W4SiB4 (Immm, No. 71) (spin polarisation off) was studied in DFT (PBE), where its formation energy equals -0.25 eV/atom.
Within r2SCAN meta-GGA, CaCu5-type YCo5 is found to have a formation energy of -0.07 eV/atom.
Within r²SCAN+U, chromium(III) tantalate (Cmmm, No. 65) is found to have a formation energy of -2.85 eV/atom.
Within r2SCAN meta-GGA, Rb2Hg3F9 (Cmmm) is found to have a formation energy of -1.94 eV/atom.
Within r²SCAN+U, MoO(OH) (R3m, No. 160) is found to have a formation energy of -1.62 eV/atom.
Within DFT (PBE), full-Heusler Fe2NbGa is found to have a formation energy of -0.27 eV/atom.
Li4V5O8(AsO4)3 (Pm) was studied in r²SCAN+U, where its formation energy equals -2.15 eV/atom.
Within r²SCAN+U, NaCrW2O8 (P2/c, No. 13) is found to have a formation energy of -2.28 eV/atom.
NdTe2Se (Cmcm, No. 63) was studied in optB86b-vdW, where its formation energy equals -1.18 eV/atom.
antifluorite dilithium selenide was studied in HSE06 hybrid DFT, where its formation energy equals -1.39 eV/atom. Experiment gives it a formation enthalpy of -425.8 kJ/mol (electrochemistry and calorimetry).
Within r2SCAN meta-GGA, Sr2Ni2O5 (Ima2) is found to have a formation energy of -1.94 eV/atom.
Within r²SCAN+U, RbVCl3 (P63/mmc, No. 194) is found to have a formation energy of -1.92 eV/atom.
CsAlTe2 (I4/mcm, No. 140) was studied in HSE06 hybrid DFT, where its formation energy equals -0.94 eV/atom.
Cs12Ag6F19 (P1) was studied in HSE06 hybrid DFT, where its formation energy equals -2.16 eV/atom.
YPtZn2 (Pmmn, No. 59) was studied in r2SCAN meta-GGA, where its formation energy equals -0.78 eV/atom.
Within r²SCAN+rVV10, Ba2Hf2Se5S (P21/m, No. 11) is found to have a formation energy of -1.98 eV/atom.
Within DFT (PBEsol), FeCr2Se5 (Cmcm, No. 63) is found to have a formation energy of -0.41 eV/atom.
Within r²SCAN+rVV10, scheelite-type SrMoO4 (I41/a) is found to have a formation energy of -2.81 eV/atom. Experiment gives it a formation enthalpy of -1561.1 kJ/mol (298 K).
NaLuS2 (R-3m) was studied in HSEsol, where its formation energy equals -2.04 eV/atom.
Within r²SCAN+rVV10, NaAuTe4 (P21/c, No. 14) is found to have a formation energy of -0.25 eV/atom.
Within r²SCAN+rVV10, ThC7 (P-3m1, No. 164) (spin polarisation off) is found to have a formation energy of -0.05 eV/atom.
CsRbNaP (F-43m, No. 216) was studied in r²SCAN+rVV10, where its formation energy equals -0.31 eV/atom.
TlScS2 (P63/mmc) was studied in HSE06 hybrid DFT, where its formation energy equals -1.53 eV/atom.
Within HSEsol, SiPN (Pm) is found to have a formation energy of -0.66 eV/atom.
K3Te7 (Cmmm, No. 65) was studied in r2SCAN meta-GGA, where its formation energy equals -0.60 eV/atom.
Rb3CrO4 (I-42m) was studied in DFT (PBE), where its formation energy equals -1.79 eV/atom.
Ti2VCo3 (P63/mmc) was studied in DFT (PBEsol), where its formation energy equals -0.38 eV/atom.
Within r2SCAN meta-GGA, Ac12Ni2Sn3 (I4/mmm, No. 139) is found to have a formation energy of -0.31 eV/atom.
Hg2MnTe3 (P3m1, No. 156) was studied in r²SCAN+rVV10, where its formation energy equals -0.28 eV/atom.
LuHBr2 (Immm) was studied in r²SCAN+rVV10, where its formation energy equals -1.50 eV/atom.
In3NbTe4 (I-43m, No. 217) was studied in r2SCAN meta-GGA, where its formation energy equals -0.28 eV/atom.
Cu4Mn5F18 (C2, No. 5) was studied in r2SCAN meta-GGA, where its formation energy equals -2.40 eV/atom.